DFT results

| Formula | Symmetry | Functional | Remark | Result | experimental value |
|---|---|---|---|---|---|
| tetragonal RbNiF4 | P4/mmm, #123 | r²SCAN+U | the magnetic order is undecided | magnetization M 0.0 μB per atom | - |
| monoclinic Rb2MgSnS4 | C2, #5 | r²SCAN+rVV10 | - | V/N 30 A^3/atom | - |
| MgB2 | I41/amd | r2SCAN meta-GGA | - | modulus of rigidity (G) 125 GPa; Young's modulus E 298 GPa | MgB2 (P6/mmm): shear modulus = 115.6 GPa (polycrystal, 295 K, resonant ultrasound spectroscopy), Young's modulus = 385 GPa (single crystal, 60 mN load, inclusion grains in sintered sample, nanoindentation) |
| tetragonal V2Co3IrGa2 | P-4m2, #115 | DFT (PBE) | - | theoretical density 10.03 g cm⁻³; energy above the convex hull of competing phases 26 meV/atom; cohesive energy (E_coh) 5.13 eV atom⁻¹; density of states at the Fermi level 0.51 per eV per atom | - |
| monoclinic In2SnTe4 | C2/c, #15 | r²SCAN+rVV10 | - | magnetization M 0.0 μB per atom | - |
| cubic LaGdPd6 | Fm-3m, #225 | r2SCAN meta-GGA | - | formation energy from the elements -0.8 eV atom⁻¹ | - |
| Sc6WO12 | R-3 | r2SCAN meta-GGA | - | V/N 11 A^3/atom | volume = 11.64 Å³/atom (diffraction) |
| SrCoTi2O6 | R3 | r²SCAN+U | - | magnetization M 0.0 μB per atom | - |
| Li4Pd5O12 | C2/c | PBE0 | - | magnetization M 0.0 μB per atom | - |
| orthorhombic CaNi2(BO3)2 | Pnnm, #58 | r²SCAN+U | - | formation energy from the elements -2.3 eV atom⁻¹ | - |
| cubic Rb2TlScF6 | Fm-3m, #225 | r²SCAN0 | - | computed E_g (direct) 7.12 eV; theoretical density 4.51 g cm⁻³; energy above the convex hull of competing phases 44 meV/atom | - |
| monoclinic K2CuPtCl6 | P2_1, #4 | r²SCAN+rVV10 | - | V/N 25 A^3/atom | - |
| tetragonal PaPbSb | P4/nmm, #129 | DFT (PBEsol) | - | isochoric thermal pressure coefficient γ_V at 300 K calculated with PBEsol 2.75 MPa/K | - |
| orthorhombic Cr2O2(TeO3) | Ama2, #40 | r²SCAN+U | - | largest local moment 2.44 Bohr magnetons; net magnetization 0.00 T; energy advantage of parallel spin alignment over the best alternative arrangement -1 meV per magnetic atom | - |
| orthorhombic MnNi4P | Pmn2_1, #31 | r2SCAN meta-GGA | - | V/N 11 A^3/atom | - |
| A-site-ordered perovskite EuCu3Mn4O12 | - | r2SCAN meta-GGA | - | theoretical density 6.58 g cm⁻³; energy above the convex hull of competing phases -13 meV/atom; cohesive energy (E_coh) 4.89 eV atom⁻¹; density of states at the Fermi level 0.42 per eV per atom | - |
| V3Cr2Al2C3 | R-3m | r2SCAN meta-GGA | - | magnetization M 0.0 μB per atom | - |
| hexagonal YAgGe | P6_3mc, #186 | r2SCAN meta-GGA | - | theoretical density 7.08 g cm⁻³; energy above the convex hull of competing phases 44 meV/atom; cohesive energy (E_coh) 4.30 eV atom⁻¹; density of states at the Fermi level 0.09 per eV per atom | - |
| triclinic AgFe2O4 | P-1, #2 | r2SCAN meta-GGA | - | theoretical density 5.11 g cm⁻³; energy above the convex hull of competing phases 93 meV/atom; cohesive energy (E_coh) 4.53 eV atom⁻¹ | - |
| trigonal Hf3TeSe5 | P31m, #157 | HSE06 hybrid DFT | - | computed E_g 0.9 eV | - |
| CuMnSe2 | Pna21 | r2SCAN meta-GGA | - | V/N 22 A^3/atom | - |
| Ti6Mn7H2 | C2 | r2SCAN meta-GGA | - | V/N 13 A^3/atom | - |
| cristobalite-type BAsO4 | I-4 | r2SCAN meta-GGA | - | modulus of rigidity (G) 47 GPa; Young's modulus E 111 GPa | - |
| Rb17Gd5O16 | Cm | r2SCAN meta-GGA | the magnetic order is undecided | largest local moment 6.79 Bohr magnetons; net magnetization 0.09 T; energy advantage of parallel spin alignment over the best alternative arrangement -1 meV per magnetic atom | - |